Calculated properties

| Compound | Symmetry | System | experiment | Theory | Remark | Result |
|---|---|---|---|---|---|---|
| LaRh | Cmcm | - | - | HSE06 | - | volume per atom 23.5 Å3/atom |
| wurtzite CdS | P63mc | on the r2SCAN+rVV10 structure | band gap = 2.4 eV (bulk) | G0W0 and the Wannier-Mott model, for the lowest exciton, which may be dark or indirect | with the binding by the Wannier–Mott model | calculated optical band gap energy 2.43 eV |
| Cr2GeC MAX phase | P63/mmc | - | - | LAK | in its own antiferromagnetic order | net spin moment 0.00 μ_B/atom |
| alpha-rhodium sesquioxide | - | - | Rh2O3 (III, Pbca): band gap = 1.2 eV | r²SCANh | - | calculated direct gap E<sub>g</sub>^dir 2.20 eV |
| zinc-blende boron phosphide | F-43m | - | zone-centre LO phonon = 103.4 meV (zincblende, 300 K, Raman) | HSE06 | - | highest zone-center phonon frequency with LO-TO splitting 847 cm^-1; ω<sub>LO</sub>(Γ) 847 cm^-1 |
| orthorhombic silicon diselenide | - | - | formation enthalpy = -180 kJ/mol (298 K, thermochemical tables) | optB86b-vdW | - | E<sub>f</sub> -0.38 eV/atom |
| Cu<sub>2</sub>La | P6/mmm | - | a = 4.346, c = 3.807 Å (diffraction) | r²SCAN+D4 | - | lattice parameter along the a axis 4.287 angstrom; lattice parameter c 3.836 angstrom |
| rock-salt EuTe | Fm-3m | - | ordered moment = 6.94 μB (NaCl type, for Eu, extrapolated to 0 K) | r²SCANh | - | spin moment per Eu atom 6.96 Bohr magnetons |
| CsCl-type OsTi | - | - | - | PET-OMATPES (a learned potential that was trained on r²SCAN), at its own relaxed structure and not DFT's | - | E<sub>f</sub> -0.84 eV/atom |
| NaBO<sub>2</sub> (sodium metaborate) | R-3c | - | formation enthalpy = -234 kcal/mol (polycrystal, 298 K, solution calorimetry) | LDA | - | E<sub>f</sub> -2.50 eV/atom |
| ferroelectric LN | R3c | - | a = 5.15, c = 13.864 Å (single crystal, 298 K, congruent composition) | r2SCAN | - | lattice parameter along the a axis 5.138 angstrom; lattice parameter c 13.885 angstrom |
| layered LCO | - | - | volume = 8.04 Å³/atom (298 K, diffraction) | vdW-DF2 | - | volume per atom 8.7 Å3/atom |
| Ni<sub>3</sub>Sn<sub>4</sub> | C2/m | - | formation enthalpy = -168 kJ/mol (298 K) | B3LYP | - | E<sub>f</sub> -0.10 eV/atom |
| cubic GaMo<sub>4</sub>S<sub>8</sub> | - | - | - | revPBE | - | E<sub>f</sub> -0.71 eV/atom |
| AlSb | F-43m | - | volume = 28.86 Å³/atom (diffraction) | rev-vdW-DF2 | - | volume per atom 29.7 Å3/atom |
| antifluorite lithium telluride | - | - | volume = 22.93 Å³/atom (diffraction) | LAK | - | volume per atom 24.1 Å3/atom |
| dreyerite (BVO) | - | - | - | PBE+D3 | - | calculated direct gap E<sub>g</sub>^dir 2.59 eV |
| periclase (magnesia) | - | - | electronic permittivity = 2.95 (rocksalt, single crystal, 295 K, infrared reflectance) | PBE+D3 | - | ion-clamped dielectric constant 3.20 |
| Mn3Si | Fm-3m | - | formation enthalpy = -110.5 kJ/mol (cubic, 298 K) | PBE | - | E<sub>f</sub> -0.31 eV/atom |
| geikielite (magnesium metatitanate) | R-3 | geometry: r2SCAN | band gap = 3.7 eV (geikielite) | HSE06 with spin-orbit coupling | - | calculated electronic band gap 5.30 eV |
| kotoite-type nickel orthoborate | - | - | - | PBE0 | of the electrons alone, at long wavelengths | n 1.90; n<sub>max</sub> − n<sub>min</sub> 0.0531 |
| CdCs<sub>2</sub>Ge<sub>3</sub>S<sub>8</sub> | P2<sub>1</sub>2<sub>1</sub>2<sub>1</sub> | - | band gap = 3.38 eV (orthorhombic) | PBE | - | calculated direct gap E<sub>g</sub>^dir 2.34 eV |
| NiSO<sub>4</sub>·H<sub>2</sub>O | C2/c | - | - | vdW-DF2 | - | spin moment per Ni atom 1.61 Bohr magnetons |
| A15 trichromium silicide | - | - | - | r2SCAN | - | cohesive energy (E<sub>c</sub>) 3.93 eV/atom |